Calculated properties

trigonal Ga₄TeSe₂S (P3m1); PBE+D3(BJ); lowest optical phonon at the zone centre (negative if imaginary) 19.56 cm⁻¹
rhombohedral K₂CaC₂O₆ (R-3m), -3% biaxial strain in the (10-10) plane, other dimensions held; DFT (PBEsol); static dielectric constant 6.4
corundum-type Ga₂O₃, +1% biaxial strain in the (0001) plane; PBE+D3(BJ); mean electron effective mass 0.20 electron masses [experiment: Ga2O3 (alpha (corundum, rhombohedral), R-3c): electron mass = 0.316 m_e (film, along c, infrared ellipsometry)]
cubic VNiSi (F-43m); MACE-MPA-0 (machine-learned potential); longitudinal speed of sound in a polycrystal 6.693 km/s; transverse speed of sound in a polycrystal 3.314 km/s; elastic Debye temperature 462.6 K